Simulation summary

1. CdCaTe2 (space group P4/mmm, No. 123): vdW-DF3-opt1 elastic stiffness constant C13 24.16 GPa, elastic stiffness constant C33 89.33 GPa, elastic stiffness constant C44 14.40 GPa, polycrystalline Poisson's ratio ν (Hill average) 0.297, vL (polycrystal) 3.617 km/s, speed of sound (shear waves, polycrystal) 1.944 km/s
2. elemental silicon (Si) (space group C2/m, No. 12), [100] axis strained uniaxially by +2%: DFT-PBEsol volume per atom 21.1 Å3/atom [experiment: unstrained Si (Fd-3m): volume 20.02 Å³/atom (298 K, diffraction)]